{"compound": "Ga2Te2BrI", "space_group": "#8", "system": "I_Br^{×} center, supercell of 36 atoms", "method": "HSE06+D3(BJ)", "computed largest energy gap near the Fermi level [eV]": 1.752, "computed HOMO-LUMO gap [eV]": 1.752}
{"compound": "RbH4VO2F4", "space_group": "#15", "system": "v_H^{×} center (site 1 of 2), supercell of 24 atoms", "method": "M06-2X", "remark": "doubtful", "computed largest energy gap near the Fermi level [eV]": 7.102}
{"compound": "Zn3S2Te", "space_group": "#44", "method": "r²SCAN", "computed largest energy gap near the Fermi level [eV]": 1.683, "computed HOMO-LUMO gap [eV]": 1.683}
{"compound": "MgAgP", "space_group": "#216", "method": "r2SCAN0", "computed largest energy gap near the Fermi level [eV]": 1.736, "computed HOMO-LUMO gap [eV]": 1.736}
{"compound": "ZnSiO3", "space_group": "#160", "system": "N_O center (site 1 of 3), 4.76% N doping", "method": "GW (G0W0 from r2SCAN)", "computed largest energy gap near the Fermi level [eV]": 3.103, "computed HOMO-LUMO gap [eV]": 3.103}
{"compound": "CdZn2S2Te", "space_group": "#44", "method": "r²SCAN", "computed largest energy gap near the Fermi level [eV]": 1.065, "computed HOMO-LUMO gap [eV]": 1.065}
{"compound": "TiO2-II", "space_group": "Pbcn", "system": "K substituting for Ti, 1 in 8", "method": "HSE06", "computed largest energy gap near the Fermi level [eV]": 2.453, "computed HOMO-LUMO gap [eV]": 2.453, "total spin moment m_s of the cell [Bohr magnetons]": 3, "maximum atom-resolved spin moment [Bohr magnetons]": 0.842, "experimental value": "TiO2 (Pbcn): band gap 3.18 eV (powder, nanostructure, valence-loss EELS and UV-VIS diffuse reflectance)"}
{"compound": "BaMgBiF", "space_group": "#129", "method": "optB88-vdW", "computed largest energy gap near the Fermi level [eV]": 1.096, "computed HOMO-LUMO gap [eV]": 1.096, "experimental value": "band gap 0.9 eV (LaOAgS-type (1111) tetragonal, powder, diffuse reflectance)"}
{"compound": "Cs2TeCl4I2", "space_group": "#139", "system": "V_Te^{×} center, supercell of 36 atoms", "method": "r2SCAN+rVV10", "computed largest energy gap near the Fermi level [eV]": 1.001, "computed HOMO-LUMO gap [eV]": 1.001}
{"compound": "Zn2GaNO2", "space_group": "Cmc21", "system": "Cd substituting for Ga, 1 in 6", "method": "DD-RSH-CAM", "remark": "doubtful", "computed largest energy gap near the Fermi level [eV]": 1.796}
{"compound": "CdZnSe2", "space_group": "#160", "system": "Cd_Zn^{×} center (site 1 of 2), supercell of 32 atoms", "method": "TASK", "computed largest energy gap near the Fermi level [eV]": 2.131, "computed HOMO-LUMO gap [eV]": 2.131, "experimental value": "undoped CdZnSe2 (alloy, F-43m): band gap 2.1 eV (experimental value quoted from Adachi's 2009 compilation)"}
{"compound": "HfPtS2Se2", "space_group": "P3m1", "system": "Te substituting for Se (next to 3 Pt), 1 in 8", "method": "HSE06+D3(BJ)", "computed largest energy gap near the Fermi level [eV]": 0.400, "computed HOMO-LUMO gap [eV]": 0.400}